Simulation summary

r²SCAN predicts that Cs2F4O2U [C2/m] has a volume of 20.5 Å3/atom.
r2SCAN+U gives FrPu2Cl6 [C2/m] a volume of 40.3 Å3/atom.
r2SCAN+rVV10 gives Rb3Ce2InSe6 (rubidium cerium indium selenide) [C2/m] a volume of 31.5 Å3/atom.
r2SCAN+rVV10 gives CsGdTe2 [R-3m] a volume of 39.5 Å3/atom.
r²SCAN gives Sr2HfIrO6 (strontium hafnium iridium oxide) [Fm-3m] a volume of 13.0 Å3/atom.
r²SCAN gives the Sc-Ti-Ga compound ScTiGa2 [P4/mmm] a volume of 17.2 Å3/atom.
r²SCAN predicts that the Au-Zn-Al compound Au2ZnAl [P4mm] has a volume of 16.4 Å3/atom.
r²SCAN gives the Ta-Mn-Rh compound Ta5Mn4Rh [P4/mmm] a volume of 14.5 Å3/atom.
r2SCAN+rVV10 predicts that Ba6BiBr3P2 [C2/m] has a volume of 38.8 Å3/atom.
r²SCAN gives AlB2-type Si2Y a volume of 19.1 Å3/atom. When it is measured, the volume is 17.53 Å³/atom (diffraction).
r²SCAN gives YbGaAl [P63/mmc] a volume of 20.4 Å3/atom.
r²SCAN gives Bi2MgTiO6 (bismuth magnesium titanium oxide) [P21/c] a volume of 12.1 Å3/atom.
r²SCAN gives the Ag-Au-Ga compound Ag2Au2Ga [Cmcm] a volume of 17.8 Å3/atom.
r²SCAN gives the La-Cu-Au compound LaCuAu [P-6m2] a volume of 22.6 Å3/atom.
r²SCAN predicts that YNi2As2 (yttrium nickel arsenide) [I4/mmm] has a volume of 15.9 Å3/atom.
r²SCAN predicts that Ti4ZnGaN2 (titanium zinc gallium nitride) [P-6m2] has a volume of 12.9 Å3/atom.
r²SCAN gives Sn2(SO4)3 [P-1] a volume of 13.7 Å3/atom.
r²SCAN predicts that Co2ZnGe (cobalt zinc germanide) [P4/mmm] has a volume of 11.6 Å3/atom.
r²SCAN gives YZrCu [C2/m] a volume of 21.9 Å3/atom.
r²SCAN gives Sr2ScRh4As3 (strontium scandium rhodium arsenide) [P-4m2] a volume of 19.0 Å3/atom.
r2SCAN+rVV10 gives TlCdSbCl6 [P312] a volume of 30.5 Å3/atom.
r²SCAN gives the Sr-Ca-Zn-Sn compound SrCaZnSn [F-43m] a volume of 29.1 Å3/atom.
r²SCAN predicts that anti-Ruddlesden–Popper As2Ca4O [I4/mmm] has a volume of 22.6 Å3/atom.
r²SCAN gives Np2AsSe [P4/mmm] a volume of 26.1 Å3/atom.